Calculated properties

Within DFT (r2SCAN), RaPbF6 (R-3) is found to have a formation energy from the elements of -2.95 eV per atom. Experiment gives BeF2 (P6222) a volume of 12.43 Å³/atom (diffraction). Within r²SCAN+rVV10, BeF2 (Cmc2_1) is found to have a cell volume per atom of 10.1 Å³/atom. Cd2SbAs (Pca2_1) was studied in r²SCAN+rVV10, where its shear elastic modulus equals 24 GPa and its Young's modulus (Y) equals 63 GPa. MgTaVRhIr2Sb3 (Cm) was studied in Meep, on r²SCAN with the gap of HSE06, where its wire-grid polarisation extinction ratio for 365 nm light equals 56.8 dB and its transmittance of the wire-grid polariser at a wavelength of 365 nm equals 59 %. CaMg4SnBi2(10-14) surface (R-3m) was studied in DFT (r2SCAN), where its surface energy γ equals 0.45 J/m^2. stishovite (SiO2) (P42/mnm) was studied in hybrid DFT (HSE06), where its κL along the highest-κL direction (HSE06, 300 K) equals 125.69 W/mK. Within r²SCAN+rVV10, Ag2GeO3 (P4_2/n) is found to have a net magnetization of 0.00 μ_B/atom. SiS (Pnma) was studied in r²SCAN+D4, where its bulk modulus B0 equals 30 GPa. Within hybrid DFT (HSE06), NaSm3SiTe3S4 (P6_3) (remark: 4f levels left out) is found to have a theoretical smallest direct band-gap energy Eg,dir of 2.06 eV. Within revTPSS, TiMnGe (P-62m) is found to have a cell volume per atom of 13.4 Å³/atom. Within DFT (r2SCAN), Na2SnGeI3Br3 (R3) is found to have a high-frequency dielectric constant of 4.57. Cu2Zn3Se5 (R3m) was studied in DFT (r2SCAN), where its theoretical density equals 5.51 g/cm³, its energy above the convex hull of competing phases equals 27 meV atom⁻¹, its energy of cohesion equals 3.05 eV per atom and its electronic density of states at the Fermi level N(EF) equals 0.38 per eV per atom.